Computed values

Formula & Symmetry & Case & Functional & Remark & Result & experiment \\
\hline
W3S5Se & Cm & +1% biaxial strain in the (001) plane & PBE+D3(BJ) & - & lowest optical phonon at the zone centre (negative if imaginary) 127.8 cm⁻¹ & - \\
Sc$_2$S$_2$Se & P$\bar{3}$m1 & - & PBE+D3(BJ) & - & volume 27.0 Å³ per atom & - \\
FeB-type TiSi & Pnma & -1.2% uniaxial strain along [100] & DFT (LDA) & - & longest distance from Ti to its first shell of neighbours 2.709 Å; mean transverse strain 0.325 % & - \\
Na$_2$Al$_2$SiAs & P4mm & - & DFT-PBE & doubtful & density of states within about 0.2 eV of the Fermi level 0.289 states/eV per atom & - \\
KBeGdF$_6$ & P2$_1$/m & - & PBE+U & - & theoretical gap between filled and empty bands at the mesh's k-points, which can be wider than the band gap (0 if under 0.1 eV) 7.16 eV & - \\
Nb$_3$C$_2$ & P6$_3$/mmc & - & MACE-MPA-0 (machine-learned potential) & - & formation energy -0.38 eV per atom & - \\
Al$_2$SeS & P$\bar{6}$m2 & +4.5% biaxial strain in the (0001) plane & PET-MAD-S 1.6+D3(BJ) (machine-learned potential) & - & energy relative to the unstrained cell 36.10 meV/atom; mean in-plane stress, positive in tension 5.175 GPa & - \\
TaNb$_4$N$_5$ & Amm2 & - & DFT-PBEsol & - & volume 10.6 Å³ per atom & - \\
NbMo$_3$N$_4$ & C2/m & -0.5% biaxial strain in the (010) plane & DFT-PBE & - & longest distance from Mo to its first shell of neighbours 2.218 Å; strain normal to the (010) plane 0.401 % & - \\
Hf$_2$InC MAX phase & - & -1.2% uniaxial strain along [1-100] & DFT-PBE & - & volume 17.7 Å³ per atom & - \\
HfZrN$_2$ & P4mm & +2% biaxial strain in the (001) plane, other dimensions held & PET-MAD-S 1.6 (machine-learned potential) & - & energy relative to the unstrained cell 15.88 meV/atom; mean in-plane stress, positive in tension 10.10 GPa & - \\
HgTiO3 & R-3c & - & DFT-PBE & - & hole mass (harmonic mean over directions) 3.744 m_e & - \\
wurtzite MgTe & - & +1.2% biaxial strain in the (0001) plane & r2SCAN+D3(BJ) & - & energy relative to the unstrained cell 1.965 meV/atom; mean in-plane stress, positive in tension 0.803 GPa & - \\
HfZr$_2$Zn & Fm$\bar{3}$m & - & PET-OMat-S (machine-learned potential) & - & lowest optical phonon at the zone centre (negative if imaginary) 119.3 cm⁻¹ & - \\
Pt$_5$InPb & P4/mmm & - & DFT-PBEsol & - & density of states within about 0.2 eV of the Fermi level 0.451 states/eV per atom & - \\
WS2 & P42/mnm & - & DFT-PBEsol & - & formation energy -0.47 eV per atom & WS2 (P63/mmc): formation enthalpy -259.4 kJ/mol (thermochemical tables) \\